Calculated properties

GGA-PBEsol run on MgCdSe2 [P-4m2] (remark: without LO-TO splitting) finished: highest-frequency Γ mode without LO–TO splitting = 308 cm^-1
DFT-LDA run on MgYAu2 [P4/mmm, no. 123] finished: volume = 19.2 Å³/atom
MACE-MPA-0 (machine-learned potential) run on SrNiMnZn [R3m, no. 160] (remark: without LO-TO splitting) finished: highest-frequency Γ mode without LO–TO splitting = 245 cm^-1
GGA-PBEsol run on chromic sulfide (Cr2S3) [R-3c, no. 167] finished: max. atomic spin moment ms = 2.764 μ_B [measured: Cr2S3 (β, R-3): ordered moment = 1.72 μB (for Cr, 4.2 K, Cr I site)]
vdW-DF3-opt1 run on AuPd [Pmmn, no. 59], on the lattice of AuCu finished: density of states within about 0.2 eV of the Fermi energy = 0.777 states/eV per atom, ⟨vF⟩ = 4.006 10⁵ m/s
AM05 run on Ba2Sr2Ag [P4/mmm, no. 123] finished: density of states within about 0.2 eV of the Fermi energy = 0.879 states/eV per atom
DFT-LDA run on Y2SiSe [P4/mmm] finished: θD from the mean sound velocity = 364.3 K
r²SCAN+SOC run on ZrTi2CdIn2 [I4/mmm, no. 139], on the lattice of ZrTi2ZnIn2 finished: computed energy band gap = 0.00 eV
GGA-PBEsol run on Ti3Au [Cmcm, no. 63] finished: density of states within about 0.2 eV of the Fermi energy = 1.097 states/eV per atom
GGA-PBEsol run on HgPb2I4 [C2/m, no. 12] (remark: without LO-TO splitting) finished: highest-frequency Γ mode without LO–TO splitting = 115 cm^-1
rSCAN run on Li2YLuSeS3 [Pm, no. 6] finished: computed energy band gap = 2.24 eV
SevenNet-0 (machine-learned potential) run on In4BiSb2Se [I-42m, no. 121] finished: stiffness matrix element C44 = 8.61 GPa, frequency of the highest optical mode at Γ in the computed cell = 147.1 cm^-1, mixing energy relative to In4Sb3Se and In4Bi3Se in the I-42m structure = 3.274 meV atom⁻¹, Poisson's ratio νH in the Hill approximation = 0.382, speed of sound (longitudinal, polycrystalline) = 2.825 km/s, vt (polycrystal) = 1.236 km/s
r²SCAN run on Zr2AlN [R-3m, no. 166], on the lattice of Ti2AlN finished: density of states within about 0.2 eV of the Fermi energy = 0.289 states/eV per atom, ⟨vF⟩ = 5.587 10⁵ m/s, unscreened plasma energy averaged over polarisation directions = 4.596 eV, Drude plasma frequency for light polarized in the basal plane = 4.725 eV, c-axis Drude plasma frequency = 4.327 eV, direction-averaged ρλ = 14.64 10⁻¹⁶ Ω m²
HSE run on TiPtZn [Cmcm] finished: E_f = -0.82 eV per atom
SevenNet-l3i5 (machine-learned potential) run on LaYAl2 [Amm2, no. 38] finished: minimum optical phonon frequency ω_min at the Γ point (imaginary modes negative) = 74.62 cm^-1
r²SCAN run on Ba2InO3F [P4/nmm], +2% biaxial strain in the (001) plane, other dimensions held (remark: without LO-TO splitting) finished: highest-frequency Γ mode without LO–TO splitting = 553 cm^-1
PET-OMat-S (machine-learned potential) run on NbTi3Si4 [Pmm2, no. 25] finished: bulk modulus B0 = 141 GPa
r²SCAN run on Y3Sc3RhSi2 [P-62m, no. 189] finished: E_f = -0.73 eV per atom
BEEF-vdW run on NiSc [Pm-3m, no. 221] finished: volume = 16.0 Å³/atom [measured: volume = 15.94 Å³/atom (diffraction)]
r²SCAN+rVV10 run on In2ScAlO6 [R-3, no. 148] finished: E_f = -2.67 eV per atom
GGA-PBEsol run on Ti4LiCu [Cmmm] finished: E_f = 0.03 eV per atom
PET-OMAD-S (machine-learned potential) run on BeHg3S4 [I-42m, no. 121], +0.5% biaxial strain in the (001) plane finished: minimum optical phonon frequency ω_min at the Γ point (imaginary modes negative) = 33.69 cm^-1
HSE run on trititanium aluminide (Ti3Al) [Pm-3m, no. 221], on the lattice of Ti3In finished: density of states within about 0.2 eV of the Fermi energy = 0.701 states/eV per atom
GGA-PBEsol run on LuPd2Ga2 [I4/mmm] (remark: doubtful: the cell is unstable against strain in DFT) finished: stiffness matrix element C11 = 107.5 GPa, stiffness matrix element C12 = 128.4 GPa, stiffness matrix element C13 = 112.1 GPa, stiffness matrix element C33 = 182.3 GPa, stiffness matrix element C44 = 44.26 GPa